Computed values

Task: estimate the PW91 result for face-centered cubic cobalt metal.
Answer: near-Fermi-level density of states (DOS, window half-width ≈ 0.4 eV) 1.146 states/eV per atom, spin polarization near EF -67.64 % and maximum atom-resolved spin moment 1.715 μB
In experiments on Co (cubic close-packed (fcc), nanocrystalline, Fm-3m), the ordered moment is 1.8 μB (film, 21.6 nm, for Co, 300 K, SQUID magnetometry).

Q: What does DFT (PBEsol) give for hexagonal Co₃Ge₂ (P6̄m2, hexagonal)?
A: The near-Fermi-level density of states (DOS, window half-width ≈ 0.4 eV) is 1.063 states/eV per atom, the spin polarization near EF is -38.82 % and the maximum atom-resolved spin moment is 0.780 μB.